First-principles data

HSE06 run on HfGe3O8 (C2/m, #12), indium incorporated on the germanium sublattice (site 2 of 2), substituted fraction x = 1/9 (remark: doubtful: a missing or small moment may come from starting with too little spin, or none) finished: computed maximum bandgap in the neighbourhood of the Fermi energy = 3.746 eV, computed energy of the lowest unoccupied state relative to the highest occupied state = 0.000 eV
r2SCAN+D4 run on MgBeSi2As4 (I-4, #82), neutral silicon vacancy (site 2 of 2), calculated in a cell of 64 atoms finished: computed maximum bandgap in the neighbourhood of the Fermi energy = 0.885 eV, computed energy of the lowest unoccupied state relative to the highest occupied state = 0.000 eV
DD-r2SCANH run on Zr3GeO8 (I-42m, #121), rhenium incorporated on the zirconium sublattice (4-fold site), dopant: Re, 8.33% (remark: doubtful) finished: computed maximum bandgap in the neighbourhood of the Fermi energy = 2.464 eV
r2SCAN run on ZrSnS3Se (C2/m, #12), indium incorporated on the tin sublattice (next to 4 S and 2 Se), substituted fraction x = 1/4 finished: computed maximum bandgap in the neighbourhood of the Fermi energy = 0.504 eV, computed energy of the lowest unoccupied state relative to the highest occupied state = 0.000 eV
HSE06 run on Hf3Pd4Bi2Sb2 (Fmm2, #42), neutral hafnium self-interstitial, calculated in a cell of 33 atoms finished: computed maximum bandgap in the neighbourhood of the Fermi energy = 0.397 eV, computed energy of the lowest unoccupied state relative to the highest occupied state = 0.000 eV
r2SCAN run on Na3MoCl6 (P-31c, #163), neutral sodium vacancy (site 2 of 2), calculated in a cell of 40 atoms finished: computed maximum bandgap in the neighbourhood of the Fermi energy = 1.948 eV, computed energy of the lowest unoccupied state relative to the highest occupied state = 0.000 eV
vdW-DF2 run on ScVO4 (C2/c, #15), titanium incorporated on the scandium sublattice, substituted fraction x = 1/4 finished: computed maximum bandgap in the neighbourhood of the Fermi energy = 1.715 eV, computed energy of the lowest unoccupied state relative to the highest occupied state = 0.000 eV; vs experimental value: undoped ScVO4 (I41/amd): optical gap 3.49 eV (77 K, lowest band of the luminescence excitation spectrum)
r2SCANh run on InGa4P2As3 (I-4m2), Al substituting for Ga (next to 4 As), 1 in 20 finished: computed maximum bandgap in the neighbourhood of the Fermi energy = 1.665 eV, computed energy of the lowest unoccupied state relative to the highest occupied state = 1.665 eV
DD-PBE0+SOC run on CsCuZnSe2 (Cmme, #67), sulfur incorporated on the selenium sublattice, dopant: S, 6.25% finished: computed maximum bandgap in the neighbourhood of the Fermi energy = 3.320 eV, computed energy of the lowest unoccupied state relative to the highest occupied state = 3.320 eV
HSE06 run on chalcopyrite CdGeP2 (I-42d), F substituting for P, 1 in 16 finished: computed maximum bandgap in the neighbourhood of the Fermi energy = 1.125 eV, computed energy of the lowest unoccupied state relative to the highest occupied state = 1.125 eV; vs experimental value: undoped CdGeP2 (I-42d): band gap 1.7 eV (single crystal, absorption edge and electroreflectance)
HSE03 run on Ba9Ge4O (C2/m) finished: computed maximum bandgap in the neighbourhood of the Fermi energy = 0.324 eV, computed energy of the lowest unoccupied state relative to the highest occupied state = 0.324 eV
TASK run on NaAgMnTe2 (P3m1, #156) (remark: not the ground state) finished: computed maximum bandgap in the neighbourhood of the Fermi energy = 1.847 eV, computed energy of the lowest unoccupied state relative to the highest occupied state = 1.847 eV
PBEsol run on Mg2SiO4 (P-3m1, #164), antimony incorporated on the silicon sublattice, substituted fraction x = 1/6 finished: computed maximum bandgap in the neighbourhood of the Fermi energy = 2.277 eV, computed energy of the lowest unoccupied state relative to the highest occupied state = 0.171 eV; vs experimental value: undoped Mg2SiO4 (forsterite, Pnma): optical gap 7.5 eV (single crystal, onset of absorption, possibly excitonic, band gap may be higher, optical transmission)
optB88-vdW run on LaAsO4 (I41/a), Sn substituting for As, 1 in 4 finished: computed maximum bandgap in the neighbourhood of the Fermi energy = 3.819 eV, computed energy of the lowest unoccupied state relative to the highest occupied state = 0.000 eV
HSE06 run on NiRhF6 (R-3, #148), oxygen incorporated on the fluorine sublattice, dopant: O, 4.17% (remark: doubtful: the run may have ended in a false, metastable or unconverged electronic or spin state) finished: computed maximum bandgap in the neighbourhood of the Fermi energy = 2.176 eV, computed energy of the lowest unoccupied state relative to the highest occupied state = 2.176 eV
HISS run on Sr2SnO4 (Cmce, #64), iridium incorporated on the tin sublattice, substituted fraction x = 1/4 finished: computed maximum bandgap in the neighbourhood of the Fermi energy = 2.600 eV, computed energy of the lowest unoccupied state relative to the highest occupied state = 2.600 eV, M_tot per cell = 1 Bohr magnetons, largest atomic spin magnetic moment = 0.627 Bohr magnetons; vs experimental value: undoped Sr2SnO4 (Cmce): optical gap 4.6 eV (roughly, at an unstated temperature, by optical absorption)
LDA run on ordered Mg0.25Hg0.5Zn0.25Te (R3m, #160), neutral mercury vacancy (site 2 of 2), calculated in a cell of 32 atoms finished: computed maximum bandgap in the neighbourhood of the Fermi energy = 0.208 eV, computed energy of the lowest unoccupied state relative to the highest occupied state = 0.000 eV
MS-B86bl run on NaC4N3 (P-1, #2) finished: computed maximum bandgap in the neighbourhood of the Fermi energy = 4.034 eV, computed energy of the lowest unoccupied state relative to the highest occupied state = 4.034 eV
r2SCAN run on Li3CuCl4 (R3m, #160), neutral chlorine vacancy (site 3 of 4), calculated in a cell of 32 atoms finished: computed maximum bandgap in the neighbourhood of the Fermi energy = 0.731 eV, computed energy of the lowest unoccupied state relative to the highest occupied state = 0.731 eV
HSE06+D3(BJ) run on W2MoS5Te (P3m1) finished: computed maximum bandgap in the neighbourhood of the Fermi energy = 0.685 eV, computed energy of the lowest unoccupied state relative to the highest occupied state = 0.685 eV
HSEsol run on Cd2HgZnS4 (P-4m2) finished: computed maximum bandgap in the neighbourhood of the Fermi energy = 1.588 eV, computed energy of the lowest unoccupied state relative to the highest occupied state = 1.588 eV
HISS run on Cu3V2O8 (P2_1/c, #14) (remark: not the ground state; doubtful) finished: computed maximum bandgap in the neighbourhood of the Fermi energy = 3.435 eV; vs experimental value: Cu3V2O8 (phase not stated): band gap 2.28 eV (hydrothermal sample, PVP-assisted)
HSE06 run on Ag2ZnSiTe4 (I-4, #82), antimony incorporated on the silicon sublattice, dopant: Sb, 20% finished: computed maximum bandgap in the neighbourhood of the Fermi energy = 0.512 eV, M_tot per cell = 1 Bohr magnetons, largest atomic spin magnetic moment = 0.118 Bohr magnetons
DD-r2SCANH run on CsPb2F5 (I4/mmm) finished: computed maximum bandgap in the neighbourhood of the Fermi energy = 6.478 eV, computed energy of the lowest unoccupied state relative to the highest occupied state = 6.478 eV
PBEsol run on KZnP (P-6m2, #187), mercury incorporated on the zinc sublattice, dopant: Hg, 4.17% finished: computed maximum bandgap in the neighbourhood of the Fermi energy = 0.777 eV, computed energy of the lowest unoccupied state relative to the highest occupied state = 0.777 eV
HSE06 run on MgB2GeO6 (R-3), neutral B vacancy, 40-atom cell finished: computed maximum bandgap in the neighbourhood of the Fermi energy = 3.084 eV, computed energy of the lowest unoccupied state relative to the highest occupied state = 2.659 eV, M_tot per cell = 3 Bohr magnetons, largest atomic spin magnetic moment = 0.808 Bohr magnetons
HSE06 run on Rb2SiS3 (C2/m, #12), boron incorporated on the silicon sublattice, substituted fraction x = 1/6 finished: computed maximum bandgap in the neighbourhood of the Fermi energy = 1.876 eV, computed energy of the lowest unoccupied state relative to the highest occupied state = 1.876 eV, M_tot per cell = 1 Bohr magnetons, largest atomic spin magnetic moment = 0.252 Bohr magnetons
AM05 run on PbFCl-type CaHCl (P4/nmm, #129), oxygen incorporated on the chlorine sublattice, substituted fraction x = 1/16 finished: computed maximum bandgap in the neighbourhood of the Fermi energy = 3.370 eV, computed energy of the lowest unoccupied state relative to the highest occupied state = 0.333 eV
PBEsol run on HfMo2O8, neutral Mo vacancy in a sheet, 33-atom cell finished: computed maximum bandgap in the neighbourhood of the Fermi energy = 1.873 eV, computed energy of the lowest unoccupied state relative to the highest occupied state = 0.904 eV
PBEsol run on V5O12 (P1, #1) (remark: doubtful) finished: computed maximum bandgap in the neighbourhood of the Fermi energy = 1.603 eV
RS-DDH run on Al6BAs7 (R3m, #160) finished: computed maximum bandgap in the neighbourhood of the Fermi energy = 1.009 eV, computed energy of the lowest unoccupied state relative to the highest occupied state = 1.009 eV
r2SCAN run on In4Al3Sb7 (Imm2, #44), lead incorporated on the indium sublattice (site 2 of 2), substituted fraction x = 1/8 finished: computed maximum bandgap in the neighbourhood of the Fermi energy = 0.213 eV, computed energy of the lowest unoccupied state relative to the highest occupied state = 0.000 eV